[B3LYP] CsK2Cr3Te6 (space group C2/m) (remark: doubtful: it includes the strain energy of another functional's geometry): energy of mixing ΔE_mix (reference states: CsCrTe2 and KCrTe2, both in space group R-3m) = 9.633 meV/atom
[r²SCAN] La6PtSe3S2 (space group P-1): a-axis lattice constant = 4.205 Å, lattice parameter b = 8.598 Å, cell parameter along the c axis = 9.662 Å
[HSE06] Hf6CuZn5(001) surface (space group Immm), 6.9-Å-thick slab (remark: doubtful: it includes the strain energy of another functional's geometry): surface formation energy = 1.9 J/m²
[rVV10] NpOI (space group P4/nmm): average volume per atom = 25 Å³ per atom [experiment: volume = 25.14 Å³/atom (diffraction)]
[PBEsol] Zr4VCN4 (space group Cm), Hf incorporated on the Zr sublattice (site 4 of 4), site fraction 1/12: ΔE_sub = 0.1 eV
[r2SCAN+D3(BJ)] LaIrGe2Si (space group I4mm), neutral Ir-on-La antisite, 25-atom cell: density of states within about 0.4 eV of the Fermi energy = 0.306 states/eV per atom
[PBEsol] V2MnRu3(101) surface (space group P4/mmm), 8.5-Å-thick slab (remark: not the ground state): net magnetization = 0.6 μB/atom
[r²SCAN] Ba2YPdO6 (space group Fm-3m) (remark: doubtful: the average over energy may be far from the value at the Fermi level itself, and can even change the other way): density of states within about 0.4 eV of the Fermi energy = 0.757 states/eV per atom